{"formula": "chalcopyrite-type NaPN2", "measured": "volume 10.78 Å³/atom (diffraction)", "xc": "DFT-PBEsol", "average volume per atom [Å^3/atom]": 10.8}